First-principles data

Task: estimate the r2SCAN result for Nb2Ru5Ge (space group Pbam).
Answer: number of 4p electrons per germanium atom in filled states 2.8 and occupied Ge 4p band centre relative to E_F -4.15 eV

Task: estimate the r2SCAN+rVV10 result for Cu₃F₄H₈N₂O₁₂P₄ (space group P2₁/c, No. 14).
Answer: compression modulus 42 GPa

When C21H19N3O4 (P1) is measured, the volume is 9.62 Å³/atom (113 K, diffraction).
Task: estimate the r2SCAN+rVV10 result for C₂₁H₁₉N₃O₄ (space group P1, No. 1).
Answer: average volume per atom 9.2 A^3/atom

Q: What does r2SCAN give for AlGe (space group Imm2, No. 44)?
A: The average volume of aluminum atoms by Bader partitioning is 9.6 Å³ and the average volume of germanium atoms by Bader partitioning is 33.7 Å³.

Task: estimate the r2SCAN result for As₃Na₃Pd (space group C2/m, No. 12).
Answer: real part of the dielectric constant at a wavelength of 633 nm 5.1 and absorptive part ε_2 of the complex permittivity for 633 nm light 5.4

Task: estimate the r2SCAN+rVV10 result for C₁₀H₆Cl₆CuN₂ (space group C2/c, No. 15).
Answer: E_form -0.16 eV/atom

Q: What does HSE06 give for Am4O3Br4 (space group Pmm2)?
A: The calculated bandgap E_g for a single spin orientation is 4.47 eV.

Task: estimate the r2SCAN result for Ga₅La₂Ru₃ (space group Ibam, No. 72).
Answer: magnetisation μ_0M 0.032 T and DOS spin polarization at E_F -14 %